Calculated properties

L10 MnPt was studied in MACE-MPA-0 (machine-learned potential) (remark: doubtful: it relaxed to a cell whose proportions differ from the given one's by over 8%), where its V/N equals 15.0 Å³/atom. Experiment gives MnPt (P4/mmm) a volume of 14.66 Å³/atom (diffraction). Pb2ZrTiO6 (space group P4mm) (+2.4% biaxial strain in the (001) plane) was studied in GLLB-SC, where its harmonic mean of the directional hole effective masses equals 0.694 m₀. Al₃InP₂As₂ (space group Pmm2) (+3% biaxial strain in the (010) plane) was studied in GGA-PBEsol, where its frequency of the lowest Γ-point optical mode (negative values denote imaginary frequencies) equals 63.10 1/cm. TaW (space group Cmmm) was studied in r²SCAN (remark: without LO-TO splitting), where its top zone-centre optical mode equals 196 1/cm. Ga₂YN₃ (space group P3m1) was studied in PET-MAD-S 1.6+D3(BJ) (machine-learned potential) (remark: without LO-TO splitting), where its top zone-centre optical mode equals 762 1/cm. Within CHGNet 0.3.0 (machine-learned potential), 14H-SiC (space group P3m1) (+1% biaxial strain in the (10-10) plane) is found to have an E_strain of 1.667 meV atom⁻¹ and a mean in-plane stress (negative in compression) of 2.806 GPa. Within PET-OMat-S (machine-learned potential), Ti2NbMoAl12 (space group P4/mmm) is found to have a Voigt–Reuss–Hill shear modulus of 82.90 GPa, a Young's modulus (Voigt–Reuss–Hill average) of 200.1 GPa, an elastic tensor component C11 of 187.7 GPa, an elastic tensor component C12 of 94.04 GPa, an elastic tensor component C13 of 57.10 GPa and an elastic tensor component C33 of 231.8 GPa. WPb₃O₅BrCl (space group Cmcm) (-1% biaxial strain in the (010) plane) was studied in r²SCAN, where its harmonic mean of the directional hole effective masses equals 0.803 m₀, its E_strain equals 1.199 meV atom⁻¹ and its mean in-plane stress (negative in compression) equals -1.002 GPa. Within DFT-LDA, Cd₂TeS (space group Cm) is found to have a V/N of 28.6 Å³/atom. Within MACE-MPA-0 (machine-learned potential), Ga₃InAl₂As₆ (space group P31m) (+1.6% biaxial strain in the (0001) plane) (remark: without LO-TO splitting) is found to have a top zone-centre optical mode of 323 1/cm. Cd6S4SeTe (space group P3m1) was studied in AM05, where its enthalpy of formation equals -0.53 eV per atom. Within PET-OMat-S (machine-learned potential), TaNbRu6 (space group P4/mmm) is found to have an elastic tensor component C44 of 154.4 GPa. Within GGA-PBEsol, NiTiSi₂ (space group P4/mmm) (+3% biaxial strain in the (001) plane) is found to have a strain perpendicular to the (001) plane of -2.585 %. Within PBE0, Ni₃SO₆ (space group R3) is found to have a calculated E_gap of 4.15 eV. Cs6OCl4 (space group R-3c) (-0.8% uniaxial strain along [11-20]) was studied in PBE0@PBE, where its calculated E_gap equals 4.47 eV. Within PW91, AlGaSb₂ (space group P3m1) is found to have a calculated E_gap of 0.17 eV.